DFT results

tetragonal RaBaHf2O6 (space group P4/mmm, tetragonal) by HSE06 → computed band gap 5.20 eV
trigonal MnSe (space group P-3m1, trigonal) by r²SCAN+rVV10 → largest atomic moment 4.19 μB, magnetisation 0.00 T, lead of parallel spins over the best other order -139 meV per magnetic atom
Cu2ZnHfTe4 (space group P-42m) by HSEsol → computed least direct gap 2.38 eV, computed band gap with spin-orbit coupling 2.03 eV, density 6.68 g/cm³, energy above competing phases 51 meV/atom
RbCuF3 (space group I4/mcm) by r2SCAN → largest atomic moment 0.72 μB, magnetisation 0.00 T, lead of parallel spins over the best other order -58.7 meV per magnetic atom
gamma-CoV2O6 (space group P-1) by r²SCAN+U (remark: the magnetic order is undecided) → net moment 0.33 μB per atom [observed: saturation moment per atom = 0.3556 μB (single crystal, in a saturating field, magnetisation)]
monoclinic SeS2 (space group C2, monoclinic) by r²SCAN+rVV10 → net moment 0.00 μB per atom
monoclinic Bi2Ge7Te10 (space group Cm, monoclinic) by r²SCAN+rVV10 → energy of formation -0.09 eV per atom
hexagonal YIr3B2 (space group P6/mmm, hexagonal) by r2SCAN → volume 13.4 Å³ per atom [observed: YIr3B2 (C2/m): volume = 13.18 Å³/atom (diffraction)]
tetragonal LiRu3Si2 (space group I4/mmm, tetragonal) by PBEsol → volume 12.0 Å³ per atom
orthorhombic LuW4B4 (space group Immm, orthorhombic) by r2SCAN → energy of formation -0.43 eV per atom
KNO2 (space group P21/c) by HSE06 → computed least direct gap 4.56 eV
BaCu6SiP (space group P4mm) by r²SCAN+rVV10 → density 6.63 g/cm³, energy above competing phases 92 meV/atom, cohesive energy 4.18 eV/atom, states at Fermi level 0.29 per eV per atom
orthorhombic NSe2Br3 (space group Fmm2, orthorhombic) by r²SCAN+D4 → density 3.86 g/cm³, energy above competing phases 281 meV/atom
cubic LiZnN (space group F-43m, cubic) by r2SCAN → computed least direct gap 1.05 eV [observed: band gap = 1.91 eV (at an unstated temperature)]
monoclinic Li7Mo8O16 (space group Cm, monoclinic) by r²SCAN+U (remark: the magnetic order is undecided) → largest atomic moment 1.70 μB, magnetisation 0.04 T
tetragonal BaGd2PtO5 (space group P4/mbm, tetragonal) by r2SCAN → computed band gap 2.93 eV
monoclinic LiSbO3 (space group C2/m, monoclinic) by r²SCAN, from the elastic constants → longitudinal sound speed of a polycrystal 5.42 km/s, shear sound speed of a polycrystal 2.95 km/s, Debye temperature from the elastic constants 408 K
cubic Cd2CoO4 (space group Fd-3m, cubic) by r²SCAN+U → computed least direct gap 1.15 eV
orthorhombic SrTa2NbO6 (space group Immm, orthorhombic) by r2SCAN → centre of the filled O p states -6.35 eV
Ba3Ni2O4(PO4)2 (space group R-3m) by r²SCAN+U (remark: the magnetic order is undecided) → largest atomic moment 0.89 μB, magnetisation 0.00 T, size of the spin polarisation at Fermi level 81 %, lead of parallel spins over the best other order -40 meV per magnetic atom
tetragonal Mn2SiO4 (space group P-42m, tetragonal) by r2SCAN → net moment 0.00 μB per atom
aragonite-type PbCO3 by HSE06 → computed least direct gap 4.57 eV [observed: band gap = 4.4 eV]
Ba2YIrO6 (space group Fm-3m) by r2SCAN → energy of formation -2.64 eV per atom
tetragonal CaSn2F6 (space group P42/m, tetragonal) by PBE → computed band gap 4.01 eV